Calculated properties

formula & space group & system & functional & remark & result & expt. \\
\hline
HfSiO$_{4}$ (hafnium orthosilicate) & I$\bar{4}$m2, no. 119 & +0.75% (001) biaxial strain & RPBE & - & volume per atom 11.9 Å3/atom & unstrained HfSiO4 (I41/amd): volume = 10.73 Å³/atom (diffraction) \\
NaI (sodium iodide) & I4$_{1}$/amd, no. 141 & - & PBE+D3(BJ) & - & heat of formation -1.39 eV atom⁻¹ & NaI (Fm-3m): formation enthalpy = -287.7 kJ/mol, or -1.491 eV/atom (compiled standard enthalpy) \\
ZrPtSe4 & P2/c & +1% biaxial strain in the (100) plane, other dimensions held & PBE+D3(BJ) & without LO-TO splitting & top zone-centre optical mode 254 cm⁻¹ & - \\
Sr$_{2}$ZrMnO$_{6}$ & P4/mmm, no. 123 & - & PET-OMat-S (machine-learned potential) & not the ground state & single-crystal elastic constant C44 83.55 GPa & - \\
SbBr$_{4}$ & Cmmm, no. 65 & - & PBE+D3(BJ) & - & heat of formation -0.69 eV atom⁻¹ & - \\
Mo (molybdenum) & Im$\bar{3}$m, no. 229 & +1.5% (001) biaxial strain & EAM (force field) & - & volume per atom 15.9 Å3/atom & unstrained Mo (Im-3m): volume = 15.58 Å³/atom (diffraction) \\
P4SeS5 & Cm & at 2 GPa & TPSS & - & theoretical band gap 0.00 eV & - \\
MnFe$_{2}$Pd$_{4}$Co$_{5}$ & Pmm2, no. 25 & - & TPSS & - & electronic density of states near the Fermi level (within about 0.4 eV) 0.875 states/eV per atom; electron spin polarization in an energy window around E$_{F}$ -49.58 %; largest atomic spin magnetic moment 3.592 μB & - \\
KLaTi$_{2}$O$_{6}$ & Amm2, no. 38 & uniaxial [001] strain of -2% & DFT-PBE & - & volume per atom 12.1 Å3/atom & - \\
β′-AgZn & Pm$\bar{3}$m, no. 221 & +1% (001) biaxial strain & DFT-PBE & - & electronic density of states near the Fermi level (within about 0.2 eV) 0.250 states/eV per atom; mean Fermi speed 14.01 10⁵ m/s; strain energy per atom 0.415 meV/atom; average in-plane stress (σ$_{xx}$ + σ$_{yy}$)/2 (tensile > 0) 0.701 GPa & - \\
In3Ga2Sb2As3 & R3m & - & SevenNet-0 (machine-learned potential) & - & incompressibility 42 GPa & - \\
ordered PdGe$_{0.25}$Si$_{0.75}$ & Pm, no. 6 & - & RPBE & - & electronic density of states near the Fermi level (within about 0.2 eV) 0.281 states/eV per atom & - \\
HfSnO$_{4}$ & P$\bar{3}$m1, no. 164 & +2% (0001) biaxial strain & GLLB-SC & - & theoretical band gap 3.89 eV & - \\
ordered In$_{0.75}$Al$_{0.25}$P$_{0.5}$As$_{0.5}$ & Cm, no. 8 & - & revPBE & doubtful: it includes the strain energy of another functional's geometry & heat of formation -0.33 eV atom⁻¹ & - \\
LaYO$_{3}$ (lanthanum yttriate) & P3m1, no. 156 & - & PW91 & - & volume per atom 15.3 Å3/atom & - \\
HfZrMoN$_{3}$ & P3m1, no. 156 & +1.2% (0001) biaxial strain & DFT (LDA) & - & lattice parameter a 3.067 Å; lattice parameter c 16.07 Å; theoretical density 10.35 g/cm3; ⟨d$_{NN}$⟩ 2.192 Å; shortest Zr–neighbor distance in the first coordination shell 2.231 Å; longest Zr bond length in the first coordination shell 2.300 Å & - \\
fluorite-type stannic oxide & - & - & DFT-PBE & - & volume per atom 11.4 Å3/atom & SnO2 (P42/mnm): volume = 11.97 Å³/atom (diffraction) \\
ordered SnS$_{0.6}$Se$_{1.4}$ & P3m1, no. 156 & +3% (0001) biaxial strain & r2SCAN+D3(BJ) & - & strain energy per atom 17.97 meV/atom; average in-plane stress (σ$_{xx}$ + σ$_{yy}$)/2 (tensile > 0) 3.652 GPa & - \\
Hf$_{2}$Ru$_{2}$VN$_{5}$ & I4/mmm, no. 139 & with the lattice vectors of Hf$_{2}$Ti$_{2}$VN$_{5}$ & PW91 & doubtful: the cells may be in different spin or electronic states, so their differences needn't come from the stated change & electronic density of states near the Fermi level (within about 0.2 eV) 0.563 states/eV per atom & - \\
VSnSe$_{4}$ & P2/m, no. 10 & - & PBE+D3(BJ) & - & net magnetization 0.00 Bohr magnetons per atom & - \\
Si3C2Ge & I-4m2 & -4.5% biaxial strain in the (001) plane & PET-OMAD-S (machine-learned potential) & - & volume per atom 12.6 Å3/atom & - \\
Ru$_{2}$IrCuAl$_{2}$ & P4/mmm, no. 123 & - & DFT-PBE & doubtful & unscreened plasma frequency along c 4.089 eV & - \\
SnSi7 & P21/m & -0.8% uniaxial strain along [001] & DFT (LDA) & - & longest Sn bond length in the first coordination shell 2.675 Å; strain averaged over the two transverse directions 0.209 % & - \\
ordered Cs$_{0.6}$Na$_{0.4}$Br & I4/mmm, no. 139 & - & DFT-PBE & - & theoretical density 3.274 g/cm3; ⟨d$_{NN}$⟩ 3.272 Å; lattice parameter a 4.998 Å; lattice parameter c 34.28 Å; average nearest-neighbor distance at the 6-coordinate Cs site 3.558 Å & - \\